Simulation summary

| Crystal | Symmetry | System | Method | Remark | Magnetic moment [μB per atom] | measured |
|---|---|---|---|---|---|---|
| NbV2Se4Te2 | P3m1, trigonal | magnetic ordering: ferromagnetic | MS-B86bl | - | 0.32 | - |
| BaCu3O4 | Cmmm | - | EV93 | doubtful | 0.12 | - |
| Ni5Sn | R32 | spins ferromagnetic | DFT-HSE06 | - | 0.50 | - |
| Fe5Co6Pb | Immm, orthorhombic | - | DFT-PBEsol | - | 1.94 | - |
| Cr4AlN3 | P63/mmc | - | DFT-PBEsol | - | 0.78 | - |
| RuCo2Ni2Al5 | R3m, rhombohedral | - | HSEsol | - | 0.23 | - |
| TiCoNi2 | P4/mmm, tetragonal | (001) in-plane biaxial strain of +2%, no out-of-plane cell relaxation | DFT-PBEsol | - | 0.19 | - |
| Mn2CoGa | P4/mmm, tetragonal | - | MS2 | - | 2.01 | Mn2CoGa (F-43m): saturation moment per atom = 0.495 μB (polycrystal, 5 K, SQUID) |
| TiNb3S4Se4 | P3m1, trigonal | 6 GPa | HSE06+D3(BJ) | - | 0.22 | - |
| double perovskite Ba2CdReO6 | - | - | DFT-r2SCAN | - | 0.10 | Ba2CdReO6 (I4/m): saturation moment per atom = 0.021 μB (polycrystal, 2 K, magnetometry at 7 T) |
| VCu8 | I4/mmm, tetragonal | lattice fixed to that of VRh8 | DFT-PBEsol | - | 0.32 | - |
| TiRuCoCu | Pmmm, orthorhombic | - | MS2 | - | 0.37 | - |
| CoRuAgCu | Pmm2, orthorhombic | - | rMS-RPBEl | - | 0.63 | - |
| CsKRhF6 | P3m1, trigonal | [0001]–[1-100] shear strain: +1.5% | DFT-PBEsol | - | 0.11 | - |
| Co2Ga2Se5 | P-3m1, trigonal | 3 GPa | DFT-HSE06 | - | 0.22 | - |
| FeNiSe2 | Pnnm, orthorhombic | - | r2SCAN+SOC | doubtful | 0.52 | - |
| Y2CoWO6 | R-3 | on the lattice of Y2CoCrO6 | DFT-r2SCAN | - | 0.30 | - |
| MoMnPt4Al2 | P4mm, tetragonal | - | DFT-r2SCAN | - | 0.00 | - |
| NbFe4Rh | F-43m, cubic | spin-parallel state | WC | - | 1.25 | - |
| WCo5 | Cmmm | - | PBEsol+SOC | - | 0.76 | - |
| NpSi3 | P4/mmm, tetragonal | +2.4% biaxial strain parallel to (001) | PBEsol+D3(BJ) | - | 0.00 | - |
| Li2YbErF8 | I-4, tetragonal | - | DFT-HSE06 | 4f moments left out | 0.25 | - |
| CuGeF6 | P-3, trigonal | - | DFT-r2SCAN | doubtful | 0.05 | - |
| Zr2TiVS8 | P-3m1, trigonal | - | TASK | - | 0.08 | - |